| Compound | Space group | Case | Method | Theoretical band gap [eV] | measured |
|---|---|---|---|---|---|
| monoclinic Ba3PtZrSe2S4 | No. 14 | - | HSE06 | 2.48 | - |
| triclinic BiHgF8 | No. 2 | - | HSE06+D3 | 3.00 | - |
| cubic Ag2S | No. 227 | - | r2SCAN | 0.00 | Ag2S (P21/c): band gap 1.03 eV |
| pyrochlore La2Hf2O7 | No. 227 | - | r2SCAN | 4.76 | La2Hf2O7 (pyrochlore, Fd-3m): optical gap 5.55 eV (film, indirect, annealed at 950 C, transmittance Tauc plot) |
| trigonal GaSe | No. 164 | - | HSE06 | 1.49 | GaSe (phase not stated): band gap 2.0 eV |
| stibioclaudetite (SbAsO3) | - | - | r²SCAN+D4 | 3.86 | - |
| tetragonal Tl4SeCl2 | No. 122 | - | G0W0 with spin-orbit coupling | 1.89 | - |
| trigonal Mg9(CN2)7(OH)2F2 | No. 164 | start: r²SCAN | GW (G0W0 from r²SCAN) | 3.21 | - |
| BaCaTe2 | R-3m | - | TASK | 2.74 | - |
| orthorhombic MgAl2O4 | No. 51 | - | HSE06 | 6.45 | - |
| tetragonal BeSi2CN2 | No. 119 | - | HSE06 | 3.18 | - |
| monoclinic Bi2Ti4O11 | No. 15 | - | r2SCAN | 2.56 | optical gap 3.24 eV (monoclinic, powder, UV-Vis diffuse reflectance) |
| Ge5O(AsO4)6 | R-3 | - | r2SCAN | 3.49 | - |
| tetragonal BaGa2Te4 | No. 97 | - | DD-r²SCANH with spin-orbit coupling | 1.12 | - |
| TlSbO3 | P-31c | - | HSE06 | 3.51 | - |
| Na4Zn3S5 | Pnma | - | HSE06 | 3.21 | - |
| orthorhombic CsCdThPSe2 | No. 63 | - | r²SCAN+rVV10 | 1.80 | - |
| Bi6MoO12 | R-3 | - | HSE06 | 2.70 | - |
| GdAgHg22Cd8S32 | P-42m | - | HSE06 | 0.85 | - |
| tetragonal Lu2Zr5O13 | No. 119 | - | HSE06 | 4.36 | - |
| monoclinic ZrTiO4 | No. 13 | - | HSE06 | 4.38 | ZrTiO4 (alloy, Pbcn): band gap 3.65 eV (diffuse reflectance at room temperature) |
| La2Th | Immm | - | r²SCAN+rVV10 | 0.00 | - |
| monoclinic Y3BiS6 | No. 11 | - | HSE06 | 2.63 | - |
| cubic Sc2Ti2N4H | No. 227 | - | r2SCAN | 0.00 | - |
| rhombohedral K3Ir2H9 | No. 167 | - | HSE06 | 3.69 | - |
| tetragonal Cs6Hg3F2 | No. 127 | - | r²SCAN+rVV10 | 0.00 | - |
| orthorhombic MgIr3GeSb | No. 62 | no spin | r2SCAN | 0.00 | - |
| tetragonal TlIn3P4S16 | No. 81 | - | HSE06+D3 | 2.55 | - |
| tetragonal ZnMoS4 | No. 82 | - | vdW-DF3-opt2 | 0.31 | - |
| Cu7ScAl6O14 | R-3 | - | HSEsol | 3.62 | - |
| Ti21W2O48 | Pmm2 | - | r²SCAN+U | 2.26 | - |
| GaTi3O8 | Immm | - | r2SCAN | 0.00 | - |